- AuPt, (110) film, thickness ≈ 8 Å: GGA-PBE work function Φ 5.45 eV
- Fe2SeTe in P4mm: LDA electronic density of states near the Fermi level (within about 0.2 eV) 0.940 states/eV per atom, avg. Fermi velocity vF 2.364 10⁵ m/s, spin polarization P close to the Fermi level -14.08 %, largest local spin magnetic moment μ_spin 1.707 μB
- zinc monosulfide (ZnS) in Cm, neutral S on the Zn site (S(Zn)) (site 5 of 5), 30-atom cell, Zn-rich growth conditions: GGA-PBE (remark: doubtful: it includes the strain energy of another functional's geometry) formation energy 5.61 eV
- CaGeO5Sn in C2/c: rigid-ion Morse (force field) maximum zone-centre vibrational frequency of the computational cell 914.6 cm^-1
- MgZnO2 in P4/mmm, (110) surface, 10.7 Å film: vdW-DF-C09 IP 4.58 eV
- GeSi7 in P-43m: AM05 bulk modulus B0 90 GPa
- TiW2(010) surface in Cmmm, thickness t = 20.2 Å: GGA-PBE average nearest-neighbor distance 2.699 Å, z_max − z_min of the slab's atomic positions 17.86 Å, closest atom–atom distance 2.681 Å
- SnCuO2, sheet: GGA-PBE (remark: doubtful) work function Φ 5.34 eV
- K2MnO7V2 in P-421m, Zr substitutional on vanadium (Zr(V)), 1/4 substitution: LAK cell spin magnetic moment 9 μB, largest local spin magnetic moment μ_spin 4.261 μB
- Mo2S4Se2W, sheet: rSCAN electron affinity χ 4.00 eV
- HfS2Se2W in Pm: optB86b-vdW (remark: doubtful: it includes the strain energy of another functional's geometry) E_form -0.95 eV/atom
- BaCu2O2 in I41/amd: PBEsol+U V/N 16.2 Å^3/atom [observed: volume = 16.48 Å³/atom (diffraction)]
- SnSSe in Imma: LAK (remark: doubtful: it includes the strain energy of another functional's geometry) E_form -0.42 eV/atom
- AsC23Si12Ti12 in P3m1: GGA-PBEsol (remark: doubtful: the moment doesn't fit the electron count, so bands are partly filled on this k-mesh) largest local spin magnetic moment μ_spin 0.083 μB
- TiNbO4, (100) film, about 10 Å thick ({110} on the underlying tetragonal axes), with Se for the outermost O: revPBE+U work function Φ 5.02 eV
- ZrSSe in P-6m2: GFN1-xTB (tight binding) (remark: doubtful: it relaxed to a cell whose proportions differ from the given one's by over 8%) electronic density of states near the Fermi level (within about 0.4 eV) 0.602 states/eV per atom
- W2MoSiGe5 in C2: GGA-PBE V/N 15.1 Å^3/atom
- moly disulfide (MoS2), sheet: GGA-PBE IP 5.94 eV
- magnesium silicon nitride (MgSiN2), (110) film, ≈10-Å-thick layer with the outermost Mg substituted by Hg, indices in the ordered crystal's lattice basis: r²SCAN electron affinity χ 3.31 eV
- GeSb4SnTe8 in C2/m, sheet, 1L: vdW-DF-cx electron affinity χ 4.12 eV
- Nb2Zr in P-6m2: r²SCAN electronic density of states near the Fermi level (within about 0.4 eV) 1.156 states/eV per atom
- Al5InWO12 in P1: MACE-MPA-0 (machine-learned potential) V/N 10.0 Å^3/atom
- CoNiSi4(101) surface in P4/mmm, thickness t = 9.2 Å: GGA-PBE work function Φ 5.01 eV
- wurtzite zinc monoselenide(10-10) surface in P63mc, thickness t = 7.0 Å: GGA-PBEsol (remark: doubtful: it includes the strain energy of another functional's geometry) surface energy σ 0.43 J m⁻² [observed: ZnSe (F-43m): surface energy = 0.6 J/m² ((110) face, fracture energy, fracture experiments)]
- titanium(IV) oxide-B(100) surface, thickness t = 5.9 Å: vdW-DF-cx IP 7.92 eV [observed: TiO2 (anatase, I41/amd): ionisation energy = 7.3 eV (valence band maximum relative to vacuum)]
- double perovskite La2LiO6Ta(010) surface, thickness t = 11.5 Å: HSE06@PBE IP 6.70 eV
- AlO3V in R3c: GGA-PBE largest local spin magnetic moment μ_spin 1.865 μB
- Al2InO6Sc in Cm: mBJ theoretical band gap 4.53 eV
- HfSi2Ti in Pmc21, Zr substitutional on Ti (Zr(Ti)), with 25% zirconium: GGA-PBEsol electronic density of states near the Fermi level (within about 0.4 eV) 0.355 states/eV per atom
- caustic soda (NaOH) in Pbcm, Li substitutional on Na (Li(Na)), 1/8 substitution: GGA-PBEsol lattice parameter a 3.089 Å, b-axis lattice constant 5.938 Å, unit-cell edge length c 6.127 Å, average distance from the dopant site to its 12 nearest neighbors 2.406 Å, atomic volume change ΔΩ/Ω0 -1.557 %
- B2 caesium chloride: GGA-PBE V/N 37.0 Å^3/atom [observed: volume = 34.84 Å³/atom (diffraction)]
- C2PbSi(11-20) surface in R3m, thickness t = 6.8 Å: GGA-PBEsol surface energy σ 0.59 J m⁻²